Computed values

## orthorhombic AuBaSn2 (space group Cmcm)
r2SCAN results
calculated band gap: 0.00 eV

## monoclinic La2O6RhY (space group P2_1/c)
r2SCAN results
calculated band gap: 2.10 eV

## monoclinic C13H18F3NO4 (space group P2_1)
HSE06 results
calculated band gap: 5.37 eV

## CdSb2O6 (space group P-31m)
HSE06 results
calculated band gap: 3.53 eV
lab value: optical gap = 3.48 eV (at an unstated temperature, from a diffuse-reflectance Tauc plot, on a powder)

## K4IBr3 (space group Pm-3m)
HSE06 results
calculated band gap: 5.40 eV

## orthorhombic MnN2Si (space group Pna2_1)
GW (G0W0 from r2SCAN) results
calculated band gap: 3.81 eV
lab value: band gap = 3.5 eV (powder, diffuse reflectance)

## cubic AsCs2I6Li (space group Fm-3m)
HSE06 results
calculated band gap: 2.13 eV

## monoclinic CoIr2 (space group Cm)
r2SCAN results
calculated band gap: 0.00 eV

## orthorhombic RhSe3TlU (space group Cmcm)
HSE06 results
calculated band gap: 0.00 eV

## Ca2Te3O8 (space group C2/c)
HSE06 results
calculated band gap: 4.94 eV

## cubic Br6KLuRb2 (space group Fm-3m)
HSE06 results
calculated band gap: 5.22 eV

## Zn4AsNI2 (space group I-4)
r2SCAN results
calculated band gap: 1.66 eV

## monoclinic C3H3CsN2O3S (space group P2_1/c)
HSE06 results
calculated band gap: 5.92 eV

## triclinic C15H12N2OS (space group P-1)
r2SCAN+rVV10 results
calculated band gap: 1.78 eV

## KCrSn2Br8 (space group P-1)
r2SCAN+U+rVV10 results
calculated band gap: 1.61 eV

## hexagonal Ir3TiY2 (space group P6_3/mmc)
r2SCAN results
calculated band gap: 0.00 eV